DFT results

We ran MACE-MPA-0 (machine-learned potential) on HfSi2N4 in Pm, monoclinic and found that its formation energy is -1.11 eV/atom.

We ran DFT-PBEsol on HfTiO4 in C2/m, monoclinic (under uniaxial strain of +3% in the [010] direction, other dimensions fixed) and found that its calculated band gap is 2.65 eV. As measured, HfTiO4 (orthorhombic, Pbcn) has an optical gap of 3.42 eV (film, annealed, indirect allowed transition, XPS Hf:Ti 0.38:0.62, optical absorption).

When an ultrathin sheet of TiPt2S2Se4 is calculated with DFT-HSE06 (remark: doubtful), the ionization potential is 6.07 eV.

When Ni in I4/mmm, tetragonal (under 8 GPa) is calculated with EAM (force field) (remark: doubtful: it relaxed to a cell whose proportions differ from the given one's by over 8%), the volume is 10.3 Å³/atom. Experimentally, Ni (Fm-3m) at ambient pressure has a volume of 10.94 Å³/atom (293 K, diffraction).

When rhombohedral Al4C3 (biaxial ε∥ = -1.6%, (0001) plane) is calculated with PW91, the volume is 11.4 Å³/atom. In the lab, unstrained Al4C3 (R-3m) shows a volume of 11.42 Å³/atom (diffraction).

When cubic perovskite LaAlO3 (under uniaxial strain of -3% in the [001] direction) is calculated with DFT-PBEsol, the density is 6.735 g/cm³, the mean distance to the nearest neighbour is 2.018 Å, the shortest distance from La to its first shell of neighbours is 2.636 Å, the longest distance from La to its first shell of neighbours is 2.686 Å and the mean transverse strain is 0.842 %. Experimentally, unstrained LaAlO3 (rhombohedral perovskite, R-3c) has a density of 6.51 g/cm³.

When NaBiTiSnO6 in R3, rhombohedral is calculated with SCAN, the hole mass (harmonic mean over directions) is 1.542 m_e.

When YPtSn2 in P4/mmm, tetragonal is calculated with DFT-PBE (remark: doubtful), the mean Fermi velocity is 6.459 10⁵ m/s.